First-principles data

When AlGaTe3 [No. 9] ((100) biaxial strain, ε = +1%) is calculated with LDA, the volume is 30.3 Å³/atom.
When unstrained HfO2 (P21/c) is measured, the volume is 11.53 Å³/atom (diffraction). We ran PBEsol on ferroelectric orthorhombic hafnia ((100) biaxial strain, ε = +1%) and found that its volume is 11.2 Å³/atom.
When CsRbCd2P2 [P-3m1] is calculated with r2SCAN, the volume is 31.5 Å³/atom.
As measured, unstrained SiC (R3m) has a volume of 10.36 Å³/atom (diffraction). We ran Tersoff (force field) on silicon carbide [No. 44] ((100) biaxial strain, ε = +1.6%) and found that its volume is 10.7 Å³/atom.
We ran HSE06 on Sc3In2AgSe8 [No. 160] and found that its volume is 25.7 Å³/atom.
When CuGa3Bi2Se2 [No. 115] is calculated with PET-OMat-S (machine-learned potential), the volume is 28.0 Å³/atom.
When CdHgZn2S4 [R3m] (-3% uniaxial strain along [11-20]) is calculated with MACE-MPA-0 (machine-learned potential), the volume is 23.1 Å³/atom.
When AlSiAs [No. 8] is calculated with PET-OMAD-S (machine-learned potential), the volume is 22.0 Å³/atom.
When Hg4STe3 [No. 156] is calculated with PBEsol+U, the volume is 32.3 Å³/atom.
Measurements on InP (F-43m) find a volume of 25.41 Å³/atom (diffraction). We ran LDA+SOC on zinc-blende indium phosphide and found that its volume is 24.7 Å³/atom.
In experiments on unstrained Sn (Fd-3m), the volume is 34.19 Å³/atom (diffraction). We ran GFN1-xTB (tight binding) on alpha-Sn [Fd-3m] (-2.4% biaxial strain in the (001) plane) and found that its volume is 33.9 Å³/atom.
When Al2PSb [R3m] (at 3 GPa) is calculated with MS-B86bl, the volume is 24.1 Å³/atom.
We ran LDA on hafnium trisulfide [No. 11] (uniaxial strain ε = +4.5% along [010]) and found that its volume is 19.6 Å³/atom.
We ran PBEsol on MgPb4Te3SSe [No. 8] and found that its volume is 29.2 Å³/atom.
When Bi2SO6 [No. 68] is calculated with MACE-MPA-0+D3(BJ) (machine-learned potential), the volume is 13.1 Å³/atom.
When Be4Zn3CdSe8 [P1] is calculated with PBEsol, the volume is 20.0 Å³/atom.